Within TM, PdPt7 (Fm-3m) is found to have a cell volume per atom of 15.0 Å^3/atom.
Within r²SCAN, Hg7S2Se2Te3 (R3m) is found to have a ΔHf of -0.19 eV/atom.
Within vdW-DF-C09, LaGeN2F (Cmcm) is found to have a cell volume per atom of 15.4 Å^3/atom.
Within GGA-PBEsol, Sn3Ni2 (P-3m1) is found to have an elastic stiffness coefficient c33 of 90.16 GPa, an elastic stiffness coefficient c44 of 15.75 GPa, a free-carrier plasma energy averaged over all directions of 6.496 eV, an intraband plasma energy for polarisation parallel to the basal plane of 6.335 eV, an unscreened plasma frequency along c of 6.806 eV and a direction-averaged ρλ of 9.264 10⁻¹⁶ Ω m².
Measurements on TaYO4 (M' monoclinic, P2/c) find a formation enthalpy of -2067 kJ/mol (powder, 298 K, oxide melt solution calorimetry with literature oxide enthalpies). TaYO4 (P4/nbm) was studied in LAK (remark: doubtful: it includes the strain energy of another functional's geometry), where its ΔHf equals -3.64 eV/atom.
Within HSE, Pb3SSeTe (P3m1) is found to have a theoretical direct gap Eg,dir of 1.503 eV.
SnTlBr3 (R-3) was studied in DFT-LDA (remark: doubtful: it relaxed to a cell whose proportions differ from the given one's by over 8%), where its elastic stiffness coefficient c11 equals 16.87 GPa, its elastic stiffness coefficient c12 equals 14.02 GPa, its elastic stiffness coefficient c13 equals 10.85 GPa, its elastic stiffness coefficient c33 equals 6.92 GPa and its elastic stiffness coefficient c44 equals 4.56 GPa.
VFeF6 (R-3) (+2% biaxial strain in the (0001) plane, other dimensions held) was studied in PBEsol+DMFT, where its largest screened d-shell local moment in the paramagnetic phase equals 4.862 Bohr magnetons and its instantaneous d-shell moment (maximum over sites) equals 4.876 Bohr magnetons.
1T-VTe2 (P-3m1) was studied in DFT-LDA, where its N(E) within ~0.2 eV of EF equals 0.850 states/eV per atom, its avg. Fermi velocity vF equals 2.392 10⁵ m/s, its spin polarisation of the electronic states near the Fermi level equals 17.17 % and its largest on-site spin moment equals 0.792 Bohr magnetons.
In2Sb2SeSTe4 (Cm) was studied in DFT-LDA, where its mixing energy relative to InSbSeTe2 and InSbSTe2 in the C2/m structure equals 3.794 meV atom⁻¹.
In experiments on unstrained Mg2SiO4 (forsterite, olivine, Pnma), the band gap is 8.8 eV (approximate). Within GAM, ringwoodite (Mg2SiO4) (+3% uniaxial deformation along [111], cell otherwise fixed) is found to have a theoretical direct gap Eg,dir of 4.537 eV.
Within PET-OMat-S (machine-learned potential), L10 PtV ([001] axis strained uniaxially by +1%) (remark: without LO-TO splitting) is found to have an ω_max(Γ) of 213 cm^-1.
Within PBEsol+D3, SrBaCs2Cl6 (P4/m) is found to have a max. Γ phonon freq. (computed cell) of 238.0 cm^-1.
AlScPAs (R3m) (biaxial ε∥ = +1%, (11-20) plane) was studied in GGA-PBEsol, where its E_strained − E_unstrained equals 1.620 meV atom⁻¹ and its mean in-plane normal stress in the tension-positive convention equals 1.093 GPa.
L12 Ni3Co (Pm-3m) was studied in SevenNet-0 (machine-learned potential), where its cell volume per atom equals 10.9 Å^3/atom.
Within DFT-LDA, Pb2Sr6SO (Fm-3m) (remark: doubtful: it includes the strain energy of another functional's geometry) is found to have a mixing energy relative to Sr3PbO and Sr3PbS in the Pm-3m structure of -5.187 meV atom⁻¹.
SnZrSSe3 (P3m1) (2 GPa) was studied in vdW-DF, where its cell volume per atom equals 26.0 Å^3/atom.
Within PET-OMat-S (machine-learned potential), ordered Sn0.5Si0.5Se2 (I-4) is found to have a cell volume per atom of 31.3 Å^3/atom.
Within DD-r2SCANH+SOC, SrCsH2F (P4/mmm) (0.5 GPa) is found to have a theoretical band gap Eg of 5.40 eV.
NbMg4S3O2 (Cm) was studied in MACE-MPA-0 (machine-learned potential), where its max. Γ phonon freq. (computed cell) equals 434.1 cm^-1.
V4MoAl (P4/mmm) was studied in r²SCAN, where its ρ0λ along c equals 16.18 10⁻¹⁶ Ω m².
Within r²SCAN, Cu2ScBaSi2 (P-3m1) is found to have a volumetric mass density of 5.046 g/cm^3, a mean nearest-neighbour distance of 2.660 Å, a lattice parameter along the a axis of 4.216 Å, a c lattice constant of 7.815 Å and an average distance from the Sc site to its 12 nearest neighbors of 2.793 Å.
Within RPA@PBEsol, Al2FeMn (Fm-3m) (remark: doubtful: it includes the strain energy of another functional's geometry) is found to have a ΔHf of -0.23 eV/atom.
Within HSE, SnPdTe2 (R-3m) is found to have a N(E) within ~0.2 eV of EF of 0.463 states/eV per atom and an avg. Fermi velocity vF of 9.590 10⁵ m/s.
EuAgSn3 (I4mm) was studied in PET-OMat-S (machine-learned potential), where its ΔHf equals -0.30 eV/atom.
Within r²SCAN, LuNaS2 (R-3m) (biaxial ε∥ = +3%, (0001) plane) is found to have a minimum optical phonon frequency ω_min at the Γ point (imaginary modes negative) of 115.4 cm^-1, a ⟨ε∞⟩ of 4.764, a static refractive index n(0) averaged over directions of 2.183 and a refractive index difference ne − no of -0.288.
Within PET-MAD-S 1.6+D3(BJ) (machine-learned potential), Cu2MgSiSeTe3 (Cm) is found to have a cell volume per atom of 25.7 Å^3/atom.
Within r2SCAN+D3(BJ), CdSbI (P2_1/m) is found to have a harmonic mean of the directional hole effective masses of 0.217 m0.
Within GGA-PBEsol, Ta4Pt3 (P6/mmm) is found to have a minimum optical phonon frequency ω_min at the Γ point (imaginary modes negative) of 62.36 cm^-1, a phonon contribution to the basal-plane electrical resistivity at room temperature of 46.25 micro-ohm cm, an e-ph resistivity at room temperature (I ∥ c) of 20.24 micro-ohm cm, a total EPC strength λ of 0.602 and a mean free path le of conduction electrons at room temperature of 3.821 nm.
Within r²SCAN, MoLi2NaF6 (R-3) is found to have a minimum optical phonon frequency ω_min at the Γ point (imaginary modes negative) of 115.6 cm^-1.
Within r2SCAN+D3(BJ)-ATM, SiS2 (P3_221) is found to have a minimum optical phonon frequency ω_min at the Γ point (imaginary modes negative) of 67.41 cm^-1, a ⟨ε∞⟩ of 5.484, a static refractive index n(0) averaged over directions of 2.342 and a refractive index difference ne − no of 0.122.
Within HSE, Cd4SSe2Te (Cmmm) (remark: without LO-TO splitting) is found to have an ω_max(Γ) of 191 cm^-1.